Q: What does r2SCAN give for tantalum phosphide (I4$_{1}$md) (+2% axial strain in the [001] direction)?
A: The energy relative to the unstrained cell is 4.407 meV/atom and the uniaxial stress, positive in tension is 4.535 GPa.

Q: What does rVV10 give for rhenium hexafluoride (R$\bar{3}$) (pressure: 4 GPa)?
A: The volume is 12.0 Å³ per atom.

Q: What does r2SCAN+D3(BJ) give for intermetallic Sr$_{4}$PdCuZn$_{2}$ (P$\bar{6}$m2) (remark: without LO-TO splitting)?
A: The highest zone-center phonon frequency is 197 cm⁻¹.

Q: What does PBEsol give for SrNiBr6 (R-3)?
A: The volume is 27.7 Å³ per atom.

Q: What does r2SCAN+D4 give for phosphoric acid (Cm) (pressure: 2 GPa)?
A: The volume is 8.1 Å³ per atom.
Experimentally, H3PO4 (P212121) at ambient pressure has a volume of 8.72 Å³/atom (295 K, diffraction).

Task: estimate the r2SCAN result for LaLu5IrS2 (Amm2).
Answer: formation energy -0.96 eV per atom

Q: What does r2SCAN give for Os2Au5Si (Pbam) (on the lattice of Fe2Au5Si)?
A: The mean distance to the nearest neighbour is 2.606 Å and the mean distance from the Os site to its 12 nearest neighbours is 2.847 Å.

Task: estimate the PET-OMat-S (machine-learned potential) result for intermetallic V$_{2}$CrCu (P4/mmm).
Answer: lowest optical phonon at the zone centre (negative if imaginary) 142.5 cm⁻¹

Task: estimate the PBEsol result for Ba3Sc2Cr2As2O5 (I4/mmm) (-3% biaxial strain in the (100) plane).
Answer: volume 16.6 Å³ per atom

Q: What does r2SCAN+rVV10 give for CoPtF6 (P-31c)?
A: The largest spin moment on one atom is 2.678 μB.

Q: What does PBEsol+DMFT give for La2NiO4 (Cmce) (at 5 GPa)?
A: The largest lasting moment of a d shell in the paramagnet is 1.777 μB and the largest instantaneous moment of a d shell is 1.848 μB.

Task: estimate the PBEsol result for Na$_{2}$CuSbS$_{4}$ (Amm2) ((001) in-plane biaxial strain of -3%).
Answer: mean in-plane stress, positive in tension -1.151 GPa

Task: estimate the OFR2 result for Hf3TiC2S2 (P-3m1) (+1.2% biaxial strain in the (0001) plane) (remark: doubtful: the average over energy may be far from the value at the Fermi level itself, and can even change the other way).
Answer: density of states within about 0.4 eV of the Fermi level 0.239 states/eV per atom

Task: estimate the r2SCAN result for intermetallic Ti$_{4}$CoCu (P4/mmm) (keeping the Ti$_{4}$CoAg lattice).
Answer: net magnetic moment 0.13 μB per atom

Task: estimate the HSE06 result for TaW2Ti4Cr2 (C2/m) (remark: doubtful: it includes the strain energy of another functional's geometry).
Answer: formation energy 0.33 eV per atom

Q: What does PBEsol give for MnCrP2 (P63/mmc)?
A: The lowest optical phonon at the zone centre (negative if imaginary) is 152.8 cm⁻¹.